Computed values

[HSE06] GeSb₂Se₂Te₂ (R3m), isolated sheet, 1 layer: calculated smallest direct gap = 0.743 eV
[HSE06] GeSeSn₄Te₄ (R3m): calculated smallest direct gap = 0.604 eV
[PW91] wurtzite magnesium selenide, (112̄0)-oriented surface, 4.2 Å film: calculated smallest direct gap = 3.370 eV [experiment: bulk MgSe (zinc blende, F-43m): band gap 4.05 eV (300 K)]
[HSE06@PBE] monoclinic lithium zirconate, (010)-oriented surface, 9.1 Å film: calculated smallest direct gap = 5.049 eV [experiment: bulk Li2ZrO3 (C2/c): smallest direct gap 5.5 eV (powder, UV-vis diffuse reflectance)]
[HSE06@PBE] monoclinic AlGaO₃ (C2/m), (001)-oriented surface, 22.2 Å film: calculated smallest direct gap = 3.756 eV [experiment: AlGaO3 (alloy, R-3c): band gap 6.45 eV (film, XPS energy-loss onset)]
[HSE06] 2H-aluminum phosphide, (101̄0)-oriented surface, 16.8 Å film: calculated smallest direct gap = 2.690 eV [experiment: bulk AlP (F-43m): smallest direct gap 3.62 eV (experimental value from Madelung's handbook)]
[PBEsol] zinc-blende SiGe (F-43m), (110) surface, 3.9 Å film, hydrogen-capped: calculated smallest direct gap = 2.086 eV
[HSEsol] ordered SnSe₀.₅S₁.₅ (P3̄m1), isolated sheet, 3 layers: calculated smallest direct gap = 1.919 eV
[HSEsol] ordered Ge₀.₈Si₀.₂ (C2/m), (100)-oriented surface, 5.7 Å film, hydrogen-capped (remark: doubtful: the cell's symmetry or starting geometry may have kept it from a lower structure): calculated smallest direct gap = 2.442 eV [experiment: Ge0.8Si0.2 (hexagonal (lonsdaleite, 2H) random alloy, P63/mmc): band gap 0.57 eV (nanostructure, 4 K, photoluminescence)]
[HSE06@PBE] ordered Sn₀.₅Ge₀.₅O₂ (I4₁/a), (001)-oriented surface, 10.9 Å film: calculated smallest direct gap = 2.649 eV
[HSE06] Bi₂Sb₂SeTe₅ (C2/m), isolated sheet, 1 layer: calculated smallest direct gap = 1.377 eV
[PBEsol] α-CsCl (Pm-3m), (110) surface, 11.5 Å film: calculated smallest direct gap = 4.475 eV [experiment: bulk CsCl (Pm-3m): band gap 8.3 eV]